Computed values

We ran PBE+D3(BJ) on ordered MoS1.25Se0.75 (Pm) (-2.4% biaxial strain in the (001) plane, other dimensions held) and found that its calculated E_gap is 0.76 eV.
When TiTaSi2 (P-6m2) is calculated with GGA-PBEsol, the DOS within ~0.2 eV of EF is 0.419 states/eV per atom and the Fermi velocity averaged over the Fermi surface is 6.561 10⁵ m/s.
We ran r²SCAN on NaMgGaO3 (C2/c) and found that its average nearest-neighbor distance at the 3-coordinate Ga site is 1.782 Å.
Experimentally, ZrO2 (monoclinic, P21/c) has a Poisson's ratio of 0.3 (ceramic). We ran rigid-ion Morse (force field) on rutile-type zirconia (P4_2/mnm) and found that its elastic stiffness constant C44 is 119.2 GPa and its isotropic Poisson ratio (VRH) is 0.309.
When YP2 (P6/mmm) is calculated with GGA-PBEsol, the DOS within ~0.2 eV of EF is 0.395 states/eV per atom and the Fermi velocity averaged over the Fermi surface is 9.482 10⁵ m/s.
When NaMoSO (R3m) (+2% biaxial strain in the (0001) plane, other dimensions held) is calculated with r²SCAN, the mean NN distance is 2.299 Å, the min. Mo–1NN distance is 2.249 Å and the maximum distance from Mo to its first-shell neighbors is 2.392 Å.
As measured, MnTiO3 (R3c) has an ordered moment of 3.9 μB (for Mn, 2 K, neutron diffraction). We ran vdW-DF-C09 on MnTiO3 (manganese titanate) (R3c) and found that its largest single-site spin moment (m_max) is 4.099 μ_B.
We ran PBE+D3(BJ) on ReSSe (P-3m1) (-1% biaxial strain in the (0001) plane) and found that its volume per atom is 17.7 Å³/atom.
We ran r²SCAN on Ba2TiSnO6 (P4/mmm) (+3% biaxial strain in the (001) plane) and found that its εzz (z normal to the (001) plane) is -1.822 %.
We ran GGA-PBEsol on YGaInN3 (P3m1) and found that its B0 is 182 GPa.
We ran rSCAN on a two-dimensional crystal of NbSe2 (niobium diselenide) (-2.4% uniaxial strain in its plane, at right angles to a shortest lattice vector) and found that its E_vac − EF is 5.67 eV.
When arsenopyrite-type cobalt diantimonide (+3% biaxial strain in the (001) plane) is calculated with GGA-PBE, the DOS within ~0.4 eV of EF is 0.320 states/eV per atom.
We ran GGA-PBEsol on Cd3SbAs (Cmme) (at 3 GPa) and found that its maximum distance from Cd to its first-shell neighbors is 3.643 Å and its dilatation ΔV/V is -8.129 %.
When ordered Si0.625Ge0.375 (P-43m) (-2% biaxial strain in the (110) plane) is calculated with GGA-PBEsol, the volume per atom is 20.3 Å³/atom.
When Pb3SnRu2O9 (P4/mmm) (+2% biaxial strain in the (100) plane) is calculated with PET-OMat-S (machine-learned potential), the volume per atom is 13.5 Å³/atom.
When Na4TeO5 (P-1) is calculated with GGA-PBEsol, the maximum distance from O to its first-shell neighbors is 2.090 Å.
When Gd2Ir5B4 (Pbam) is calculated with PBE+U, the unit-cell edge length a is 9.230 Å, the b is 9.810 Å and the lattice parameter c is 3.279 Å.
We ran GGA-PBE on ordered In1.5Ga1.5N2As (P3m1) (+2.25% uniaxial strain along [0001]) and found that its DOS within ~0.4 eV of EF is 0.190 states/eV per atom.
In the lab, unstrained VCoSi (Pnma) shows a volume of 12.23 Å³/atom (293 K, diffraction). When VCoSi (F-43m) (-2% biaxial strain in the (001) plane) is calculated with GGA-PBEsol, the volume per atom is 12.5 Å³/atom.
We ran PW91 on a two-dimensional crystal of ordered WS1.5Se0.5 (+0.5% uniaxial strain along a shortest lattice vector) (remark: doubtful) and found that its E_vac − E_CBM is 3.57 eV.
We ran rSCAN on Cr2AlSbSe6 (R3) and found that its magnetic moment per atom is 0.60 μB per atom.
We ran PET-OMAD-S (machine-learned potential) on a two-dimensional crystal of ordered Sn0.5Ge0.5Bi2Te4 (-1% uniaxial strain in its plane, at right angles to a shortest lattice vector) and found that its ΔE vs. the undeformed cell is 0.345 meV per atom and its uniaxial stress (tension positive) is -0.474 N/m.
We ran MACE-MPA-0 (machine-learned potential) on HgMnS2 (Cm) (-0.8% biaxial strain in the (001) plane) and found that its ΔE vs. the undeformed cell is 0.717 meV per atom and its average in-plane stress (σxx + σyy)/2 (tensile > 0) is -0.584 GPa.
Experiment gives unstrained TiO2 (P42/mnm) a volume of 10.41 Å³/atom (diffraction). We ran Buckingham (force field) on TiO2 (P3121) (-0.5% uniaxial strain along [0001]) and found that its volume per atom is 21.4 Å³/atom.